crystal, space group, system, method, remark, result, experiment
GaAlP₂, "P2/m, No. 10", -, PBEsol, doubtful, "average ε∞ 12.43; n_avg (long-wavelength limit, mean over directions) 3.526", -
sodium carbonate (Na₂CO₃), "C2/m, No. 12", "(001) biaxial strain, ε = +2.4%", PBE, -, "average ε∞ 2.315; n_avg (long-wavelength limit, mean over directions) 1.522", unstrained Na2CO3 (C2/m): refractive index 1.535 (powder)
h-scandium nitride, -, under uniaxial strain of -1% in the [0001] direction, PBEsol, doubtful, "average ε∞ 8.283; n_avg (long-wavelength limit, mean over directions) 2.878", "ScN (Fm-3m): electronic permittivity 8.3 (film, spectroscopic ellipsometry); unstrained ScN (Fm-3m): refractive index 2.46"
rhombohedral barium titanate, "R3m, No. 160", at 15 GPa, PBEsol, -, "average ε∞ 6.629; n_avg (long-wavelength limit, mean over directions) 2.575; extraordinary minus ordinary refractive index -0.008", "BaTiO3 (P4mm) at ambient pressure: electronic permittivity 5.76 (square of refractive index), size of the birefringence 0.097 (single crystal, at 450 nm); BaTiO3 (perovskite) at ambient pressure: refractive index 2.4 (optical)"
rocksalt silver chloride, "Fm3̄m, No. 225", -, LDA, -, "average ε∞ 5.859; n_avg (long-wavelength limit, mean over directions) 2.421; extraordinary minus ordinary refractive index 0.000", "electronic permittivity 3.9, refractive index 2"
rocksalt strontium telluride, -, "-3.6% (111) biaxial strain, out-of-plane dimension fixed", PBE+D3, -, "average ε∞ 6.475; n_avg (long-wavelength limit, mean over directions) 2.545; extraordinary minus ordinary refractive index 0.007", unstrained SrTe (Fm-3m): refractive index 2.408 (at 589 nm)
willemite-II silicon nitride, "I4̄3d, No. 220", "(001) biaxial strain, ε = -0.5%", r2SCAN, -, average ε∞ 4.380, unstrained Si3N4 (P63/m): electronic permittivity 4
wurtzite copper(I) iodide, -, -, PBE, doubtful, "average ε∞ 6.182; n_avg (long-wavelength limit, mean over directions) 2.486", "CuI (F-43m): refractive index 2.346 (at 589 nm, 298 K); CuI (zincblende, F-43m): electronic permittivity 5.5"
Be₄TeO₇, "F4̄3m, No. 216", at 12 GPa, PBE, -, "average ε∞ 3.293; n_avg (long-wavelength limit, mean over directions) 1.815; extraordinary minus ordinary refractive index 0.000", -
rock-salt BaS, Fm-3m, -, LDA, -, "average ε∞ 5.220; n_avg (long-wavelength limit, mean over directions) 2.285; extraordinary minus ordinary refractive index 0.000", "electronic permittivity 4.64 (rock-salt), refractive index 2.16 (at 590 nm)"
wurtzite zinc selenide, "P6₃mc, No. 186", -, PBEsol, doubtful, "average ε∞ 7.268; n_avg (long-wavelength limit, mean over directions) 2.696", "ZnSe (F-43m): electronic permittivity 5.7, refractive index 2.4462 (polycrystal, at 2000 nm, 293 K)"
lithium borocarbide (LiBC), "P6₃/mmc, No. 194", -, PBEsol+D3(BJ), -, "average ε∞ 11.84; n_avg (long-wavelength limit, mean over directions) 3.441", -